Computed values

compound, space group, case, theory, remark, computed energy band gap [eV], measured
FeCoB2, I-4m2, "(100) surface, 7.3 Å film", DFT-PBEsol, -, 0.00, -
stannite Cu2CdSnS4, I-42m, -, DFT (LDA), doubtful: so small a gap may close between the k-points, 0.08, band gap 1.45 eV
monoclinic In3Al2P3As2, "Cm, monoclinic", -, HSE06@PBE, -, 1.54, -
tetragonal B2TaNbO8, "I-4m2, tetragonal", -, HSE06@PBE, -, 4.95, -
h-ZrRuP, "P-62m, hexagonal", "(10-10) surface plane, 16.7 Å slab", DFT-r2SCAN, -, 0.00, "bulk ZrRuP (P-62m): band gap 0 eV (a metal, no gap)"
CuPt-ordered In2PAs, R3m, "(11-20) surface, 6.3 Å film", DFT-PBE, -, 0.49, -
tetragonal ordered Hg0.5Cd0.5Te, "P-4m2, tetragonal", -, DFT-PBE, doubtful: so small a gap may close between the k-points, 0.08, -
orthorhombic SrZrTe6, "Amm2, orthorhombic", -, vdW-DF-C09, -, 0.00, -
monoclinic Li4ZrTiO6, "C2, monoclinic", -, HSEsol, -, 4.57, -
brucite MgH2O2, P-3m1, "sheet, 1 layer", DFT (LDA), -, 3.32, -
3R-MoSSe, "R3m, rhombohedral", "free-standing 2D crystal, 2 monolayers", PBE+D2, -, 0.89, "MoSSe (Janus 1H monolayer, P3m1): optical gap 1.75 eV (monolayer, 77 K, photoluminescence)"
CuPt-ordered GaAlAs2, R3m, "(11-20) surface, 10.0 Å film", DFT-HSE06, -, 1.36, -
monoclinic HfSnS4, "P21, monoclinic", "(1 0 0) surface plane, 6.2 Å slab", HSE06@PBE, -, 2.45, -
Mg3Sc, -, "(111) thin film, thickness ~8 Å, Pd replacing the outermost Mg atoms", DFT-PBE, -, 0.00, -
anatase TiO2, I41/amd, -, LDA+U, -, 2.36, "band gap 3.2 eV (anatase, bulk)"
tetragonal ordered AlP0.5As0.5, "P-4m2, tetragonal", -, GW (G₀W₀@PBE), -, 1.85, -